Relaxed structures from a DFT study of InGaZnO4 (R3m) with B on 11.1% of the Zn sites (1.4×10²¹ cm⁻³); crystal with Ga and Zn in separate layers, periodic array of neutral dopants, at the undoped r2SCAN lattice

They can include metastable forms, forms that only their symmetry keeps from distorting, and reference structures, such as a clean host or a free molecule. Many lattices were held, and may come from another functional.

A doped cell (1 B, 9 Ga, 9 In, 36 O and 8 Zn atoms), relaxed in r2SCAN on the undoped crystal's lattice:
63
Lattice="-4.966 8.6013 0 9.932 0 0 4.966 -0.9557 -8.5883" pbc="T T T"
Zn 6.642 1.93 -8.567
Zn 8.272 4.749 -8.558
O 3.613 4.142 -8.312
O 4.841 6.275 -8.294
O 11.609 0.939 -8.067
O 8.322 0.916 -8.029
O 4.979 0.959 -8.038
O 6.692 3.782 -8.008
O 9.983 3.813 -8.027
O 1.613 6.712 -8.031
O 8.278 6.68 -8.041
O 3.309 2.028 -6.263
O 1.731 4.761 -6.177
O 3.347 7.586 -6.153
O 6.53 7.586 -6.24
Ga 8.296 0.934 -6.063
Ga 4.966 0.978 -6.082
Ga 11.586 0.963 -6.11
O 6.642 1.873 -6.058
Ga 6.651 3.802 -6.112
Ga 9.968 3.835 -6.052
Ga 1.642 6.685 -6.057
Ga 8.266 6.682 -6.072
O 9.937 1.93 -6.034
O 4.988 4.759 -5.985
O 8.321 4.783 -6.04
Ga 4.945 6.614 -5.966
O -0.013 7.654 -6.047
Ga 3.362 3.87 -5.944
O 1.702 0.933 -4.167
O 8.277 0.914 -4.11
O 4.917 0.997 -4.135
O 6.628 3.81 -4.121
O 0.045 3.903 -4.058
O 1.616 6.646 -4.072
O -1.673 6.697 -4.097
O 4.955 6.699 -4.057
O 3.284 3.827 -4.043
In 6.62 1.913 -3.051
In 9.937 1.914 -3.076
In -0.024 7.686 -3.071
In 3.3 1.914 -2.993
In 4.975 4.768 -3.014
In 8.246 4.771 -3.049
In 3.294 7.645 -2.981
In 6.611 7.657 -3.003
In 1.658 4.782 -2.905
O 3.304 0.003 -1.968
O 6.577 0.001 -1.974
O 9.931 0.028 -1.983
O 1.635 2.845 -1.958
O 4.973 2.862 -1.975
O 8.284 2.877 -1.984
O 6.621 5.734 -1.97
O 3.313 5.74 -1.945
O -0.12 5.819 -1.694
B -0.455 6.001 -0.317
Zn 9.904 0.021 -0.019
Zn -1.597 2.922 -0.017
Zn 4.983 2.867 -0.017
Zn -3.317 5.772 -0.004
Zn 1.626 8.525 -0.003
Zn -1.698 8.588 -0.001

A doped cell (1 B, 9 Ga, 9 In, 36 O and 8 Zn atoms), relaxed in r2SCAN on the undoped crystal's lattice:
63
Lattice="-4.966 8.6013 0 9.932 0 0 4.966 -0.9557 -8.5883" pbc="T T T"
Zn 3.364 1.96 -8.568
Zn 6.576 1.961 -8.569
Zn 1.723 4.787 -8.565
Zn 8.214 4.787 -8.565
Zn 3.346 7.566 -8.584
Zn 6.593 7.566 -8.584
O 3.706 4.048 -8.166
O 6.235 4.048 -8.166
O 4.97 6.242 -8.152
O 8.284 0.937 -8.066
O 11.587 0.937 -8.066
O 9.935 3.825 -8.051
O 4.971 0.933 -8.033
O 1.647 6.701 -8.044
O 8.293 6.701 -8.044
O 3.306 1.976 -6.223
O 6.634 1.976 -6.221
O 1.708 4.745 -6.21
O 8.232 4.745 -6.209
O 3.358 7.606 -6.18
O 6.581 7.606 -6.18
Ga 4.971 0.964 -6.08
Ga 8.286 0.955 -6.1
Ga 11.587 0.955 -6.1
Ga 9.936 3.828 -6.072
Ga 1.659 6.678 -6.07
Ga 8.28 6.677 -6.069
O 0.004 7.638 -6.053
O 9.936 1.924 -6.044
Ga 3.356 3.848 -6.022
Ga 6.585 3.848 -6.019
Ga 4.97 6.626 -6.043
O 4.97 4.768 -5.841
O 1.7 0.936 -4.148
O 8.24 0.936 -4.148
O 4.97 0.984 -4.144
O 3.257 3.809 -4.074
O 6.682 3.809 -4.073
O 0.004 3.911 -4.091
O -1.633 6.643 -4.089
O 1.641 6.643 -4.09
O 4.97 6.721 -4.083
In 9.936 1.915 -3.097
In 4.97 4.775 -3.06
In 3.31 1.91 -3.007
In 6.63 1.91 -3.007
In 0.004 7.649 -3.035
In 3.311 7.643 -3.013
In 6.629 7.643 -3.012
In 1.652 4.777 -2.92
In 8.288 4.777 -2.919
O 3.337 -0.013 -1.969
O 6.603 -0.014 -1.97
O 9.936 0.029 -2.005
O 1.635 2.849 -1.952
O 8.305 2.849 -1.951
O 4.97 2.87 -1.992
O 3.318 5.73 -1.945
O 6.621 5.73 -1.945
O 0.004 5.739 -1.625
B 0.004 5.728 -0.079
Zn 9.936 0.002 -0.042
Zn 4.97 2.874 -0.035
